DFT results

CoTe2 [P-3m1]
functional: r²SCAN+rVV10
average volume per atom: 22.5 Å3/atom
expt.: CoTe2 (Pnnm): volume 21.60 Å³/atom (diffraction)

cubic CaAuBi
functional: DFT (r2SCAN)
average volume per atom: 27.4 Å3/atom
expt.: volume 26.80 Å³/atom (diffraction)